SrLaRh2N2 (space group P-4m2), N(i)^0, supercell of 24 atoms / HISS / density of states within about 0.4 eV of the Fermi energy: 0.310 states/eV per atom
ScRuNiZn (space group F-43m), (110) surface, 6.4 Å film / HSE06 / computed E_gap: 0.00 eV
Sc4GeTeSe2 (space group P2/m) / SOGGA11 / density of states within about 0.4 eV of the Fermi energy: 0.429 states/eV per atom
211 MAX phase Ta2AlC (11-20), 6.1 Å slab / r²SCAN / computed E_gap: 0.00 eV [experimental value: bulk Ta2AlC (211 MAX phase, P63/mmc): band gap = 0 eV (a metal, no gap)]
SrCuO2 (100) (space group Cmcm), 5.4 Å slab / HSE06 / computed E_gap: 0.00 eV [experimental value: bulk SrCuO2 (Cmcm): band gap = 1.42 eV (single crystal, 300 K, polarized absorption)]
SrTaF7 (010) (space group P2_1/m), 7.2 Å slab / r²SCAN+rVV10+SOC / ionization energy: 9.82 eV
MnP-type NiGe (010), 3.4 Å slab / LDA (remark: doubtful: it includes the strain energy of another functional's geometry) / surface formation energy: 1.62 J/m2
Zr2TiCu, film, in (110) orientation,, ca. 11 Å thick, outermost copper exchanged for gold / LDA / workfunction: 4.21 eV
Zr5N5O2 (space group C2/m), V(Zr)^0 (next to 5 N and 1 O), 36-atom supercell, elemental reference states / PBEsol / formation energy E_f: 6.82 eV
RbCl2 (space group I4/mmm) / PBEsol / heat of formation: -1.40 eV per atom
Ti3Al (space group I4/mmm), B(i)^0, in the titanium-rich limit, using a cell of 36 atoms / PBEsol / formation energy E_f: -0.01 eV
Al5P2As3 (space group C2), Se substituting for As (site 1 of 2), 16.7% Se / HSE06 (remark: doubtful: differences from other cells or methods may come from unequal k-meshes, smearings or other settings) / computed largest Eg near the Fermi energy: 2.060 eV